Calculations on cubic CaTiO3 [Pm-3m] (at 1.5 GPa) with GGA-PBEsol yield a conduction-band effective mass of 0.53 m0.
Calculations on a nanosheet of MoS$_2$ (+1.6% uniaxial strain in its plane, at right angles to a shortest lattice vector, other dimensions held) with LDA yield a minimum optical phonon frequency ω$_{min}$ at the Γ point (imaginary modes negative) of 286.9 cm^-1.
With PET-OMAD-S (machine-learned potential), we obtain for BeCdNCl [P3m1] (at 10 GPa) (remark: without LO-TO splitting) a highest optical phonon frequency at Γ of 1188 cm^-1.
With GGA-PBE, we obtain for Fe$_2$CoNi [P2/m] (-0.8% biaxial strain in the (100) plane) a cell volume per atom of 11 Å³ per atom.
Calculations on Sr2AlVO6 [P4/mmm] with PBEsol+U yield a N(E) within ~0.2 eV of E$_F$ of 0.084 states/eV per atom.
With PET-OMat-S (machine-learned potential), we obtain for ordered Ge$_{0.75}$Si$_{0.25}$ [P3m1] (+6.75% shear strain between [0001] and [11-20]) a strain energy per atom of 13.07 meV atom⁻¹ and a shear stress of 2.723 GPa.
Calculations on ZrTiPt$_2$Si$_4$ [Pm] (-0.75% biaxial strain in the (010) plane) with GGA-PBE yield a lattice parameter a of 5.217 angstrom, a b-axis length of 4.087 angstrom, a c-axis length of 5.704 angstrom, a density of 8.760 g/cm^3, a mean nearest-neighbor separation of 2.577 angstrom and a shortest Pt nearest-neighbour distance of 2.531 angstrom.
Calculations on Cd2Hg2STe3 [Pm] (+1.2% biaxial strain in the (100) plane) with PBE+D3(BJ) yield a strain energy per atom of 0.939 meV atom⁻¹ and an average of the two in-plane principal stresses (tension taken as positive) of 0.402 GPa.
Calculations on RuMn$_3$S$_8$ [R$\bar{3}$] with GGA-PBEsol yield a density of 5.284 g/cm^3, a mean nearest-neighbor separation of 2.256 angstrom, a lattice parameter a of 7.734 angstrom, a c-axis length of 9.508 angstrom and an average S-site bond length (4 nearest neighbors) of 2.273 angstrom.
With MS2, we obtain for HfSnSe$_4$ [Imma] (remark: doubtful: it includes the strain energy of another functional's geometry) a formation energy from the elements of -0.8 eV per atom.
With GGA-PBEsol, we obtain for LuNbO$_4$ [I4$_1$/amd] a cell volume per atom of 14 Å³ per atom.
Calculations on CuInSe$_2$ [P$\bar{4}$m2] (-1% biaxial strain in the (001) plane) with rSCAN yield a cell volume per atom of 24 Å³ per atom. Measurements on unstrained CuInSe2 (I-42d) find a volume of 24.26 Å³/atom (diffraction).
With PET-MAD-S 1.6 (machine-learned potential), we obtain for PbZnSeTe [R3m] (remark: without LO-TO splitting) a highest optical phonon frequency at Γ of 186 cm^-1.
With GGA-PBE, we obtain for La$_2$ScAlO$_6$ [P4/mmm] (at 6 GPa) a cell volume per atom of 12 Å³ per atom.
Calculations on Sc$_2$NbVMg$_4$Sb$_4$ [C222] with GGA-PBEsol yield a formation energy from the elements of -0.1 eV per atom.
Calculations on ZnPb$_3$O$_4$ [P4mm] (+1% uniaxial strain along [100], other dimensions held) with PBE+D3(BJ) yield a minimum optical phonon frequency ω$_{min}$ at the Γ point (imaginary modes negative) of 27.64 cm^-1, a mean electronic dielectric constant ε$_∞$ of 6.290 and a direction-averaged n(0) of 2.508.
With GGA-PBE, we obtain for a nanosheet of ordered MnCl$_{1.5}$Br$_{1.5}$ a minimum optical phonon frequency ω$_{min}$ at the Γ point (imaginary modes negative) of -106.5 cm^-1.
Calculations on KSrCl$_3$ [P4/mbm] with GGA-PBE (remark: doubtful) yield a m$_h$* (harmonic average over directions) of 1.918 m0.
With CHGNet 0.3.0 (machine-learned potential), we obtain for a nanosheet of PdSeO$_3$ (-1.5% biaxial strain in its plane) a strain energy per atom of 0.599 meV atom⁻¹ and an avg. in-plane σ$_{2D}$ (tension > 0) of -0.254 N/m.
Calculations on wurtzite CdTe with SevenNet-l3i5+D3(BJ) (machine-learned potential) yield an elastic constant C$_{44}$ of 9.36 GPa, an isotropic Poisson ratio (VRH) of 0.384, an aggregate compressional wave velocity V$_P$ of 3.083 km s⁻¹, a polycrystalline transverse sound velocity of 1.340 km s⁻¹ and a Debye temperature Θ$_D$ from the average sound velocity of 137.9 K. Experiment gives CdTe (phase not stated) a Debye temperature of 158 K (bulk value). Experiment gives CdTe (zincblende, F-43m) a Poisson's ratio of 0.41, a longitudinal speed of sound of 3.35 km/s and a transverse speed of sound of 1.7 km/s (300 K).
With SCAN, we obtain for tetragonal perovskite PbVO$_3$ (spins ferromagnetic) a largest atomic spin magnetic moment of 0.988 μ_B.
With GGA-PBEsol, we obtain for Ga$_3$Al$_3$As$_5$Sb [P3m1] (-2% biaxial strain in the (0001) plane) a strain energy per atom of 9.201 meV atom⁻¹ and an average of the two in-plane principal stresses (tension taken as positive) of -3.193 GPa.
Calculations on BeSiCO [Amm2] with MACE-MPA-0 (machine-learned potential) yield a max. Γ phonon freq. (computed cell) of 845.9 cm^-1 and a configurational energy (I212121 ordering taken as zero) of -18.99 meV atom⁻¹.
With GGA-PBE, we obtain for ordered Sc$_{0.75}$In$_{0.25}$N [Pm$\bar{3}$m] (-2.4% biaxial strain in the (001) plane) (remark: without LO-TO splitting) a highest optical phonon frequency at Γ of 570 cm^-1.
With PET-OMAD-S (machine-learned potential), we obtain for Ba$_2$HgH$_6$ [I4/mmm] a bulk elastic modulus of 34 GPa.
With optB88-vdW, we obtain for beta-Si$_3$N$_4$ (at 3 GPa) a m$_h$* (harmonic average over directions) of 1.014 m0.
Calculations on Y5Sb3 [P63/mcm] (-1% uniaxial strain along [1-100]) with PET-MAD-S 1.6 (machine-learned potential) yield a cell volume per atom of 27 Å³ per atom.
Calculations on Ba$_2$MnVO$_6$ [Pmm2] with CHGNet 0.3.0 (machine-learned potential) yield a cell volume per atom of 13 Å³ per atom.
With LDA, we obtain for a nanosheet of ordered Hf$_{0.5}$Zr$_{0.5}$Se$_2$ (+3% biaxial strain in its plane) a calculated electronic band gap of 0.6 eV.
Calculations on Pb$_3$GeSn$_2$ [P3m1] with GGA-PBE yield a formation energy from the elements of 0.2 eV per atom.
Calculations on HfV2Nb2N5 [R3m] with LDA (remark: doubtful: it includes the strain energy of another functional's geometry) yield a formation energy from the elements of -1.5 eV per atom.
With PBE0@PBE, we obtain for HfSnO$_4$ [Cmmm] (+0.5% uniaxial strain along [001]) a calculated E$_g$^dir of 4.622 eV.